Calculated properties

According to AM05, orthorhombic Cd₂ZnSSe₂ (space group Cmc2₁) (remark: doubtful: it includes the strain energy of another functional's geometry) has an E_form of -0.60 eV per atom.
According to PBEsol, cubic ordered Mg₀.₂₅Cd₀.₇₅Te (space group P4̄3m) has an average electron effective mass of 0.09 m0.
According to MACE-MPA-0 (machine-learned potential), SrB2PbSe6 (space group R-3) has an average volume per atom of 28.5 Å3/atom.
According to PBEsol, Sr2RuFeS6 (space group C2/m) has an average volume per atom of 19.2 Å3/atom.
According to BLYP, orthorhombic ordered Hf₂TiSi₀.₅Ge₁.₅ (space group Amm2) (ε = +2.4% along [100], all other strain components zero) has a density of states within about 0.2 eV of the Fermi energy of 0.973 states/eV per atom.
At the HSE06 level, Sr2AgTl (space group P21/m) (on the lattice of Sr2AgAl) shows a calculated E_gap of 0.00 eV.
According to PBEsol, tetragonal NbCr₄Mo₅ (space group P4/mmm) has a density of states within about 0.2 eV of the Fermi energy of 0.709 states/eV per atom.
According to MACE-MPA-0 (machine-learned potential), orthorhombic SrHfSe₃ (strontium hafnium selenide) (space group Cmcm) (remark: without LO-TO splitting) has an ω_max(Γ) of 232 cm-1.
At the HSE06 level, cubic VRu₃ (space group Pm3̄m) shows an E_form of -0.11 eV per atom.
When WO3 (P21/c) at ambient pressure is measured, the volume is 13.24 Å³/atom (diffraction). At the PET-OMat-S (machine-learned potential) level, cubic WO₃ (tungsten trioxide) (space group Pm3̄m) (at 5 GPa) shows an average volume per atom of 14.0 Å3/atom.
According to PBEsol, alpha-PbO2-type magnesium hydride (-1.6% uniaxial strain parallel to [010]) (remark: doubtful) has an average electron effective mass of 0.52 m0.
At the HSE06 level, monoclinic Pd₅Ag (space group C2/m) (+2% (001) biaxial strain, out-of-plane dimension fixed) shows a density of states within about 0.2 eV of the Fermi energy of 1.133 states/eV per atom.